When Li4FeP2 (space group Immm) is calculated with LDA (remark: without LO-TO splitting), the highest phonon wavenumber at q = 0 (without LO–TO splitting) is 476 cm⁻¹. We ran GW (G0W0@HSE06) on SiS (space group Imma) and found that its calculated min. direct gap is 1.580 eV. We ran N12 on MgAg$_{2}$MnO$_{4}$ (space group P2/m, monoclinic) (-2.25% biaxial strain parallel to (001)) and found that its mean atomic volume is 11.2 A^3/atom. We ran r2SCAN on CaSr4O5 (space group C2/m) (remark: doubtful) and found that its electron effective mass is 0.52 m_e. When Rh2FeSe6 (space group C2/m) is calculated with PBEsol, the formation energy per atom is -0.44 eV/atom. We ran LDA on MnFeHfSn2 (space group I-4m2) (remark: without LO-TO splitting) and found that its highest phonon wavenumber at q = 0 (without LO–TO splitting) is 260 cm⁻¹. When MgPb3SnSe5 (space group R3m) is calculated with HSE06, the calculated E$_{gap}$ is 0.50 eV. We ran r2SCAN on D019 WIr$_{3}$ (under +6.75% shear between [11-20] and [1-100]) and found that its average nearest-neighbor distance ⟨d$_{NN}$⟩ is 2.673 Å, its shortest Ir–neighbor distance in the first coordination shell is 2.668 Å and its maximum first-shell bond length around iridium is 2.854 Å. When Cd$_{2}$Zn$_{2}$SSe$_{3}$ (space group P3m1, trigonal) is calculated with WC, the mean atomic volume is 24.3 A^3/atom. When NbW$_{4}$S$_{9}$Te (space group R3m, rhombohedral) is calculated with vdW-DF-C09, the electronic density of states near the Fermi level (within about 0.4 eV) is 0.173 states/eV per atom. We ran LDA on a 2D form of MoTe$_{2}$ and found that its electronic density of states near the Fermi level (within about 0.2 eV) is 0.212 states/eV per atom. We ran HSE06 on LaRu$_{3}$B$_{2}$ (space group P6/mmm, hexagonal) (remark: doubtful: it includes the strain energy of another functional's geometry) and found that its formation energy per atom is -0.52 eV/atom. We ran r2SCAN on Hf$_{3}$TiC$_{2}$S$_{2}$ (space group P-3m1, trigonal) (P-3m1-ordered, unlike-pair fraction 5%) and found that its formation energy per atom is -1.52 eV/atom. We ran r2SCAN on CoPt$_{5}$Zn$_{4}$ (space group P4/mmm, tetragonal) (-0.5% biaxial strain parallel to (001)) and found that its mean atomic volume is 14.0 A^3/atom. We ran LDA on Rb$_{2}$ZnHgF$_{6}$ (space group Fm-3m, cubic) and found that its isotropic shear modulus μ (Hill approximation) is 24.32 GPa, its Young's modulus (Voigt–Reuss–Hill average) is 66.38 GPa, its elastic stiffness coefficient c$_{11}$ is 136.1 GPa, its elastic stiffness coefficient c$_{12}$ is 54.62 GPa and its elastic stiffness coefficient c$_{44}$ is 16.99 GPa. We ran PBEsol on CuGeF$_{4}$ (space group C2/c, monoclinic) (fixed MnGeF$_{4}$ cell) and found that its magnetic moment is 0.17 μB/atom. Experimentally, Cu (Fm-3m) has a transverse speed of sound of 2270 m/s (298 K, rolled). Experimentally, Cu (fcc, Fm-3m) has a Poisson's ratio of 0.33 (polycrystal) and a longitudinal speed of sound of 4759 m/s (bulk waves). When hcp Cu (space group P63/mmc) is calculated with PBEsol, the elastic stiffness coefficient c$_{13}$ is 102.1 GPa, the elastic stiffness coefficient c$_{33}$ is 294.6 GPa, the elastic stiffness coefficient c$_{44}$ is 48.94 GPa, the ν$_{VRH}$ is 0.343, the longitudinal sound velocity v$_{l}$ (polycrystalline) is 5.096 km/s and the shear sound speed (polycrystalline) is 2.492 km/s. When BaAg2CuF8 (space group I-4) (at 5 GPa) is calculated with r2SCAN, the dilatation ΔV/V is -6.278 %. When NaLi$_{2}$Rh$_{3}$Se$_{6}$ (space group R-3, rhombohedral) is calculated with PBEsol, the elastic stiffness coefficient c$_{33}$ is 66.64 GPa, the elastic stiffness coefficient c$_{44}$ is 26.00 GPa, the ν$_{VRH}$ is 0.279, the longitudinal sound velocity v$_{l}$ (polycrystalline) is 4.108 km/s, the shear sound speed (polycrystalline) is 2.274 km/s and the Debye temperature from elastic constants is 284.8 K. We ran PBEsol on TiSiC$_{2}$ (space group P6$_{3}$mc, hexagonal) and found that its elastic stiffness coefficient c$_{33}$ is 365.8 GPa, its elastic stiffness coefficient c$_{44}$ is 33.93 GPa, its ν$_{VRH}$ is 0.331, its longitudinal sound velocity v$_{l}$ (polycrystalline) is 8.903 km/s, its shear sound speed (polycrystalline) is 4.476 km/s and its Debye temperature from elastic constants is 660.5 K. When LaRuSi2 (space group Cmcm) is calculated with HSE12s, the B$_{0}$ is 122 GPa. Measurements on ZnS (4-layer polytype, P63mc) find a volume of 19.81 Å³/atom (diffraction). When ZnS (space group P6$_{3}$/mmc, hexagonal) is calculated with PET-MAD-S 1.6 (machine-learned potential), the mean atomic volume is 19.3 A^3/atom. When UPtCu4 (space group F-43m) is calculated with HSE06, the electron effective mass is 4.37 m_e. We ran MS0 on Ti$_{3}$Co$_{2}$PdSi$_{3}$ (space group Amm2, orthorhombic) and found that its optical reflectance for 589 nm light is 53.84 %, its index of refraction n for 589 nm light is 3.528, its extinction coefficient at 589 nm is 3.174, its index of refraction n for 193 nm light is 2.027 and its extinction coefficient at 193 nm is 2.014. When Mg3CdS4 (space group P-43m) is calculated with r2SCAN, the formation energy per atom is -1.44 eV/atom. We ran rev-vdW-DF2 on β-O (space group R-3m, rhombohedral) and found that its isotropic shear modulus μ (Hill approximation) is 1.96 GPa, its Young's modulus (Voigt–Reuss–Hill average) is 5.23 GPa, its elastic stiffness coefficient c$_{11}$ is 8.14 GPa, its elastic stiffness coefficient c$_{12}$ is 4.75 GPa, its elastic stiffness coefficient c$_{13}$ is 0.88 GPa and its elastic stiffness coefficient c$_{33}$ is 17.80 GPa. When Pb2ScBiO6 (space group Fm-3m) is calculated with AK13, the average high-frequency dielectric constant is 5.774, the static refractive index n(0) averaged over directions is 2.403 and the signed birefringence (n$_{ε}$ − n$_{ω}$) is 0.000. When Cu5Au5Sn2 (space group P2) (at 7.5 GPa) is calculated with SevenNet-l3i5 (machine-learned potential), the mean atomic volume is 15.5 A^3/atom. When Au2Al2GeO6 (space group C2/m) (on the lattice of Ag2Al2GeO6) is calculated with optB88-vdW, the electronic density of states near the Fermi level (within about 0.4 eV) is 0.148 states/eV per atom. We ran LDA on MgZn5Se2Te4 (space group P3m1) (+1.5% uniaxial strain along [1-100]) and found that its calculated E$_{gap}$ is 0.50 eV. When MnCo$_{2}$InN (space group P4/mmm, tetragonal) (under uniaxial strain of -0.8% in the [001] direction) is calculated with HSE06, the magnetic moment is 1.16 μB/atom. We ran PET-MAD-S 1.6 (machine-learned potential) on Sr$_{2}$Cd$_{3}$GaSn$_{4}$ (space group P-4m2, tetragonal) (remark: without LO-TO splitting) and found that its highest phonon wavenumber at q = 0 (without LO–TO splitting) is 174 cm⁻¹.